Calculated properties

## TaWSe2Te2 (space group P3m1)
r²SCAN results
near-Fermi-level density of states (DOS, window half-width ≈ 0.2 eV): 0.478 states/eV per atom

## TiGe (space group P63mc), on the lattice of SnGe
GGA-PBEsol results
theoretical energy band gap: 0.48 eV

## trigonal beryllium cadmium oxide BeCdO₂ (space group P3m1, #156)
GGA-PBE results
heat of formation: -1.55 eV per atom

## tetragonal AsCa₂O₆V (space group I4/m, #87)
DFT-LDA results
remark: doubtful
volume: 11.1 Å³ per atom

## Sc₂SeTe₂, ultrathin sheet
HSE results
E_vac − E_CBM: 4.66 eV

## PtCuAl (space group F-43m)
DFT-LDA results
near-Fermi-level density of states (DOS, window half-width ≈ 0.2 eV): 0.388 states/eV per atom
mean magnitude of the group velocity on the Fermi surface: 9.326 10⁵ m/s

## monoclinic GeO₄Si (space group P2₁/c, #14), +2% uniaxial strain along [001], other dimensions held
GGA-PBEsol results
hole effective mass (harmonic mean over directions): 1.292 m₀
total energy per atom referenced to zero strain: 4.406 meV/atom
σ (uniaxial, tension positive): 7.893 GPa

## InAlO3 (space group R3), +1.5% biaxial strain in the (0001) plane
GGA-PBEsol results
electron band mass: 0.26 m₀

## wurtzite GeSi
r²SCAN results
remark: without LO-TO splitting
highest optical phonon frequency at Γ: 412 cm^-1
lab value: Si0.5Ge0.5 (diamond-type random alloy, Fd-3m): highest zone-centre phonon = 490 cm⁻¹ (film, 300 K, Raman scattering)

## Y2O2Se (space group P-3m1), -2% uniaxial strain along [0001]
GGA-PBE results
hole effective mass (harmonic mean over directions): 0.705 m₀
total energy per atom referenced to zero strain: 3.484 meV/atom
σ (uniaxial, tension positive): -3.104 GPa

## trigonal MoSTe₃W (space group P3m1, #156), -1% uniaxial strain along [11-20]
HSEsol results
theoretical lowest direct band-gap energy E_dir: 1.268 eV

## cubic Sc-V-Mn-Os compound ScVMnOs (space group F-43m, #216)
GGA-PBE results
remark: doubtful
net magnetic moment μ: 0.18 μB/atom

## GaAlNP (space group P3m1), -3% biaxial strain in the (0001) plane, other dimensions held
PET-OMat-S+D3(BJ) (machine-learned potential) results
remark: without LO-TO splitting
highest optical phonon frequency at Γ: 706 cm^-1

## tetragonal Cd₅S₂Se₂Te (space group I-4m2, #119)
PBEsol+D3 results
bulk modulus B_0: 64 GPa

## orthorhombic hafnium zirconium carbide Hf₂ZrC₃ (space group Cmcm, #63), -1.6% biaxial strain in the (001) plane
GGA-PBE results
maximum distance from C to its first-shell neighbors: 2.352 angstrom
lattice strain perpendicular to the (001) planes: 0.657 %

## cubic AlLaO₆SnTi (space group F-43m, #216)
GGA-PBE results
electron band mass: 1.20 m₀

## tetragonal copper bismuth oxide CuBiO₂ (space group P4mm, #99), at 4 GPa
GGA-PBEsol results
a: 3.993 angstrom
c: 3.321 angstrom
density: 9.551 g/cm³
⟨d_NN⟩: 2.094 angstrom
minimum first-shell distance around O: 2.021 angstrom
maximum distance from O to its first-shell neighbors: 2.021 angstrom

## monoclinic Co-Fe compound Co₃Fe (space group C2/m, #12), -2.4% biaxial strain in the (001) plane
SevenNet-0 (machine-learned potential) results
total energy per atom referenced to zero strain: 7.091 meV/atom
average of the two in-plane principal stresses (tension taken as positive): -4.353 GPa

## vacancy-ordered double perovskite Cs2PbCl6 (space group Fm-3m), +0.75% uniaxial strain along [111]
GGA-PBE results
remark: doubtful
hole effective mass (harmonic mean over directions): 2.136 m₀

## cubic gallium aluminum antimonide GaAlSb₂ (space group F-43m, #216)
LAK results
remark: doubtful: it includes the strain energy of another functional's geometry
heat of formation: -0.23 eV per atom

## monoclinic tantalum manganese germanide TaMnGe₄ (space group C2/m, #12)
GGA-PBE results
net magnetic moment μ: 0.19 μB/atom

## orthorhombic strontium titanium oxide SrTiO₃ (space group Imma, #74)
CHGNet 0.3.0 (machine-learned potential) results
volume: 12.3 Å³ per atom
lab value: SrTiO3 (Pm-3m): volume = 11.85 Å³/atom (diffraction)

## hexagonal niobium phosphide NbP (space group P-6m2, #187)
DFT-LDA results
near-Fermi-level density of states (DOS, window half-width ≈ 0.2 eV): 0.304 states/eV per atom
mean magnitude of the group velocity on the Fermi surface: 3.095 10⁵ m/s

## hexagonal tantalum nitride TaN (space group P6₃/mmc, #194)
GGA-PBEsol results
near-Fermi-level density of states (DOS, window half-width ≈ 0.2 eV): 0.252 states/eV per atom

## monoclinic titanium iridium silicide TiIrSi₂ (space group P2₁/m, #11), +2% biaxial strain in the (001) plane
r²SCAN results
theoretical energy band gap: 0.00 eV

## tetragonal B₂C₂La (space group P4/mbm, #127), +1% uniaxial strain along [110]
PET-OMAD-S (machine-learned potential) results
total energy per atom referenced to zero strain: 1.766 meV/atom
σ (uniaxial, tension positive): 4.703 GPa

## orthorhombic lanthanum nickel boride La₃Ni₈B₆ (space group Fmmm, #69)
GGA-PBE results
theoretical band gap on the k-point mesh, which may exceed the true gap (0 if below 0.1 eV): 0.00 eV

## monoclinic zirconium niobium silicide ZrNb₃Si₄ (space group Pm, #6), at 2 GPa
r²SCAN results
near-Fermi-level density of states (DOS, window half-width ≈ 0.2 eV): 0.478 states/eV per atom

## Tl3ClBr2 (space group P-6m2)
GGA-PBEsol results
electron band mass: 0.28 m₀

## tetragonal lead zirconium titanium oxide Pb₂ZrTiO₆ (space group P4mm, #99), -1.5% biaxial strain in the (001) plane
PET-OMat-S (machine-learned potential) results
total energy per atom referenced to zero strain: 2.208 meV/atom
average of the two in-plane principal stresses (tension taken as positive): -1.411 GPa

## trigonal C₂Pb₃Si (space group P3m1, #156), at 3 GPa
r²SCAN results
near-Fermi-level density of states (DOS, window half-width ≈ 0.2 eV): 0.286 states/eV per atom

## rhombohedral gallium aluminum oxide GaAlO₃ (space group R3, #146)
HSE06@PBE results
theoretical energy band gap: 5.41 eV
lab value: GaAlO3 (alloy, R-3c): band gap = 6.45 eV (film, XPS energy-loss onset)